## CdInAlO4 (space group R3m)
PBEsol results
theoretical band gap: 1.00 eV

## Fe1 Sb3 (space group Im-3, No. 204), keeping the RhSb<sub>3</sub> lattice
optB86b-vdW results
theoretical band gap: 0.00 eV
lab value: Fe1 Sb3 (skutterudite, Im-3): band gap 0.02 eV (approximate, from transport; annealed multilayer film, electrical transport)

## ordered In<sub>0.5</sub>Al<sub>0.5</sub>YN<sub>2</sub> (space group P3m1, No. 156)
PBE0@PBE results
theoretical band gap: 2.72 eV

## ordered In<sub>0.5</sub>Ga<sub>0.5</sub>AlO<sub>3</sub> (space group Cm, No. 8), -3% biaxial strain parallel to (010)
PBEsol results
theoretical band gap: 2.79 eV

## cubic SrTiO<sub>3</sub>
GW (G₀W₀@PBE) results
theoretical band gap: 3.31 eV
lab value: band gap 3.2 eV (cubic perovskite)

## ordered WSe<sub>0.25</sub>Te<sub>1.75</sub> (space group P3m1, No. 156), -2% biaxial strain parallel to (0001)
PBE results
theoretical band gap: 0.60 eV

## Na2 O4 Ta1 Zn1 (space group P-6m2, No. 187)
PBE results
theoretical band gap: 0.00 eV

## As3 Ga2 In4 P3 (space group Cm, No. 8), under +3.6% shear between [001] and [010]
HSE06+D3(BJ) results
theoretical band gap: 0.96 eV

## Fe3 Pd1 (space group R-3m, No. 166), keeping the Fe<sub>3</sub>Co lattice
LDA results
theoretical band gap: 0.00 eV

## delafossite InCuO<sub>2</sub>, at a pressure of 1.5 GPa
LDA results
theoretical band gap: 0.40 eV

## Hg1 In1 Pt1 (space group P3m1, No. 156), -1.2% biaxial strain parallel to (0001)
r2SCAN results
theoretical band gap: 0.00 eV

## epsilon-GaSe
PBE+D3(BJ) results
theoretical band gap: 0.78 eV
lab value: band gap 2.0 eV (300 K)

## S8 Sn3 Zr1 (space group R-3m, No. 166), uniaxially strained by +3.6% along [0001]
PBEsol results
theoretical band gap: 0.45 eV

## ordered Ta<sub>0.5</sub>Nb<sub>0.5</sub>WS<sub>4</sub> (space group P1, No. 1)
vdW-DF2 results
theoretical band gap: 0.00 eV

## ZrSSe (space group P3m1)
HSE06 results
theoretical band gap: 1.09 eV
lab value: ZrSSe (P-3m1): band gap 1.46 eV (single crystal, n-type, approximate)

## ordered Ba<sub>0.5</sub>Sr<sub>0.5</sub>HfO<sub>3</sub> (space group Amm2, No. 38)
PBE results
theoretical band gap: 3.69 eV

## MgSiP2 (space group Pna21)
HSE06@PBE results
theoretical band gap: 2.54 eV
lab value: MgSiP2 (I-42d): band gap 2.2 eV

## In3GaP4 (space group P-43m), -1.2% uniaxial strain along [110]
PBE0@PBE results
theoretical band gap: 2.28 eV
lab value: In0.75Ga0.25P (P63mc): band gap 1.6 eV (nanostructure, 10 K, photoluminescence assigned to band-to-band emission)

## Na3BiO4 (space group Cmmm), -1.6% biaxial strain in the (001) plane
PBE results
theoretical band gap: 0.83 eV
lab value: unstrained Na3BiO4 (monoclinic, P2/c): band gap 2.61 eV (powder)

## Mn1 O1 S1 Zn1 (space group P3m1, No. 156)
PBE results
remark: doubtful: the gap is so narrow that the bands may be crossed or inverted
theoretical band gap: 0.12 eV

## ordered Hg<sub>0.5</sub>Zn<sub>0.5</sub>S (space group P3m1, No. 156)
PBEsol results
theoretical band gap: 0.39 eV

## Co2 Ge1 Ni2 Pb1 (space group P3m1, No. 156), at a pressure of 10 GPa
PBEsol results
theoretical band gap: 0.00 eV

## Se1 Te2 Zn3 (space group P3m1, No. 156), ε<sub>biax</sub> = +2% in the (0001) plane, all other strains zero
HSE06@PBE results
theoretical band gap: 1.40 eV

## 1T-SnSSe, +1.5% biaxial strain parallel to (0001)
GW (G₀W₀@LDA) results
theoretical band gap: 1.17 eV
lab value: SnSSe (alloy, P-3m1): band gap 1.59 eV (nanostructure, diffuse reflectance)